Simulation summary

monoclinic UCN in C2/m, no. 12 by r2SCAN (remark: the magnetic order is undecided) -> maximum local magnetic moment 1.01 μ_B, magnetic polarization J 0.35 T, magnitude of the spin polarization at the Fermi level 75 %, energy by which FM order is favored over the best competing order 2 meV per magnetic atom
tetragonal Sr7Co2O11 in I4/mmm, no. 139 by r2SCAN (remark: the magnetic order is undecided) -> maximum local magnetic moment 1.93 μ_B, magnetic polarization J 0.20 T, magnitude of the spin polarization at the Fermi level 58 %, energy by which FM order is favored over the best competing order 0.0 meV per magnetic atom
orthorhombic NaBa2GdS4 in Fmm2, no. 42 by r2SCAN -> maximum local magnetic moment 6.97 μ_B, magnetic polarization J 0.00 T, energy by which FM order is favored over the best competing order -2 meV per magnetic atom
SrLaFeN2 in P4/nmm by r2SCAN -> maximum local magnetic moment 2.26 μ_B, magnetic polarization J 0.00 T, magnitude of the spin polarization at the Fermi level 0.0 %, energy by which FM order is favored over the best competing order -20 meV per magnetic atom
trigonal NaMnTiBr6 in P312, no. 149 by r2SCAN+U+rVV10 (remark: the magnetic order is undecided) -> maximum local magnetic moment 4.56 μ_B, magnetic polarization J 0.00 T, energy by which FM order is favored over the best competing order -0.2 meV per magnetic atom
zircon-type CeVO4 by r2SCAN+U (remark: the magnetic order is undecided) -> maximum local magnetic moment 0.93 μ_B, magnetic polarization J 0.13 T, energy by which FM order is favored over the best competing order 0.0 meV per magnetic atom
tetragonal BaLa2Mn4Si4 in I4/mmm, no. 139 by r2SCAN -> maximum local magnetic moment 3.63 μ_B, magnetic polarization J 0.00 T, magnitude of the spin polarization at the Fermi level 0.0 %, energy by which FM order is favored over the best competing order -108 meV per magnetic atom
MoFeB in Pnma by r2SCAN -> maximum local magnetic moment 2.15 μ_B, magnetic polarization J 0.00 T, magnitude of the spin polarization at the Fermi level 0.0 %, energy by which FM order is favored over the best competing order -56 meV per magnetic atom
CsMnSb2 in I4/mmm by r2SCAN -> maximum local magnetic moment 4.08 μ_B, magnetic polarization J 0.00 T, magnitude of the spin polarization at the Fermi level 0.0 %, energy by which FM order is favored over the best competing order -128 meV per magnetic atom
double perovskite La2NiTiO6 by PBE -> maximum local magnetic moment 1.52 μ_B, magnetic polarization J 0.00 T, energy by which FM order is favored over the best competing order -21 meV per magnetic atom [measured: ordered moment = 2.05 μB (for Ni, 1.5 K, neutron powder diffraction)]
trigonal Tl2MnBr5 in P3, no. 143 by r2SCAN+U+rVV10 -> maximum local magnetic moment 4.52 μ_B, magnetic polarization J 0.00 T, energy by which FM order is favored over the best competing order -29 meV per magnetic atom
trigonal MnCrAsO6 in P312, no. 149 by r2SCAN -> maximum local magnetic moment 2.41 μ_B, magnetic polarization J 0.00 T, energy by which FM order is favored over the best competing order -30 meV per magnetic atom
orthorhombic PbCu2O3 in Cmme, no. 67 by r2SCAN -> maximum local magnetic moment 0.57 μ_B, magnetic polarization J 0.00 T, energy by which FM order is favored over the best competing order -65 meV per magnetic atom
CoSeI in Pmmn by r2SCAN+rVV10 (remark: the magnetic order is undecided) -> maximum local magnetic moment 0.22 μ_B, magnetic polarization J 0.01 T, magnitude of the spin polarization at the Fermi level 30 %, energy by which FM order is favored over the best competing order 1 meV per magnetic atom
ZnVSiO4 in Cmcm by r2SCAN+U -> maximum local magnetic moment 2.26 μ_B, magnetic polarization J 0.00 T, energy by which FM order is favored over the best competing order -97.3 meV per magnetic atom
orthorhombic Fe3VO6 in Pna21, no. 33 by r2SCAN+U -> maximum local magnetic moment 3.91 μ_B, magnetic polarization J 0.00 T, energy by which FM order is favored over the best competing order -198 meV per magnetic atom
rhombohedral BiMnO3 in R3, no. 146 by r2SCAN+U -> maximum local magnetic moment 3.83 μ_B, magnetic polarization J 0.75 T, magnitude of the spin polarization at the Fermi level 100 % [measured: BiMnO3 (monoclinic perovskite, C2): ordered moment = 3.2 μB (for Mn, 20 K, neutron powder diffraction); BiMnO3 (phase not stated): saturation moment per atom = 0.72 μB (bulk, low temperature, per perovskite unit cell)]
monoclinic Na2NiPdF6 in Pc, no. 7 by r2SCAN+U -> maximum local magnetic moment 1.73 μ_B, magnetic polarization J 0.00 T, energy by which FM order is favored over the best competing order -83.4 meV per magnetic atom
monoclinic Ba2AgFeS4 in P21/m, no. 11 by r2SCAN+rVV10 -> maximum local magnetic moment 3.51 μ_B, magnetic polarization J 0.00 T, energy by which FM order is favored over the best competing order -66 meV per magnetic atom
orthorhombic Ba4CoNbO8 in Cmmm, no. 65 by r2SCAN -> maximum local magnetic moment 2.88 μ_B, magnetic polarization J 0.00 T, energy by which FM order is favored over the best competing order -20 meV per magnetic atom
rhombohedral Mg2FeTaO6 in R3, no. 146 by r2SCAN+U -> maximum local magnetic moment 3.95 μ_B, magnetic polarization J 0.00 T, energy by which FM order is favored over the best competing order -6 meV per magnetic atom
orthorhombic MnCoSi2 in Pmn21, no. 31 by PBE -> maximum local magnetic moment 1.37 μ_B, magnetic polarization J 0.00 T, magnitude of the spin polarization at the Fermi level 0.0 %, energy by which FM order is favored over the best competing order -3 meV per magnetic atom
rhombohedral GdBiI6 in R-3, no. 148 by r2SCAN+rVV10 -> maximum local magnetic moment 7.01 μ_B, magnetic polarization J 0.25 T, energy by which FM order is favored over the best competing order 0.0 meV per magnetic atom
monoclinic NiRe2O6 in P21/c, no. 14 by r2SCAN -> maximum local magnetic moment 1.61 μ_B, magnetic polarization J 0.00 T, magnitude of the spin polarization at the Fermi level 0.0 %, energy by which FM order is favored over the best competing order -19 meV per magnetic atom
orthorhombic Ba2EuO3 in Cmcm, no. 63 by r2SCAN+rVV10 (remark: the magnetic order is undecided) -> maximum local magnetic moment 6.61 μ_B, magnetic polarization J 0.73 T, magnitude of the spin polarization at the Fermi level 92 %, energy by which FM order is favored over the best competing order 0.0 meV per magnetic atom
monoclinic Sr2FeIrO6 in C2/m, no. 12 by r2SCAN (remark: the magnetic order is undecided) -> maximum local magnetic moment 3.81 μ_B, magnetic polarization J 0.47 T, magnitude of the spin polarization at the Fermi level 100 %, energy by which FM order is favored over the best competing order 3 meV per magnetic atom
tetragonal SrFe2Se4 in I4/m, no. 87 by r2SCAN+rVV10 -> maximum local magnetic moment 3.27 μ_B, magnetic polarization J 0.00 T, energy by which FM order is favored over the best competing order -483 meV per magnetic atom
CrMoN2 in P63/mmc by r2SCAN -> maximum local magnetic moment 1.79 μ_B, magnetic polarization J 0.00 T, magnitude of the spin polarization at the Fermi level 0.0 %, energy by which FM order is favored over the best competing order -175 meV per magnetic atom
orthorhombic Mn2O3 in Immm, no. 71 by r2SCAN+U (remark: the magnetic order is undecided) -> maximum local magnetic moment 3.53 μ_B, magnetic polarization J 0.00 T, magnitude of the spin polarization at the Fermi level 0.0 %, energy by which FM order is favored over the best competing order -1 meV per magnetic atom [measured: Mn2O3 (Pbca): ordered moment = 3.5 μB (for Mn, 2 K, neutron powder diffraction)]
monoclinic NaMnF4 in C2/m, no. 12 by r2SCAN+U+rVV10 (remark: the magnetic order is undecided) -> maximum local magnetic moment 3.25 μ_B, magnetic polarization J 0.61 T, energy by which FM order is favored over the best competing order 0.0 meV per magnetic atom [measured: NaMnF4 (phase not stated): ordered moment = 3.52 μB (for Mn, 4 K, neutron powder diffraction)]
hexagonal Mn3Ru3Si2P in P-62m, no. 189 by r2SCAN -> maximum local magnetic moment 3.70 μ_B, magnetic polarization J 1.24 T, magnitude of the spin polarization at the Fermi level 43 %, energy by which FM order is favored over the best competing order 66 meV per magnetic atom
tetragonal EuGeSi in I41md, no. 109 by r2SCAN -> maximum local magnetic moment 6.78 μ_B, magnetic polarization J 0.00 T, magnitude of the spin polarization at the Fermi level 0.0 %, energy by which FM order is favored over the best competing order -11.8 meV per magnetic atom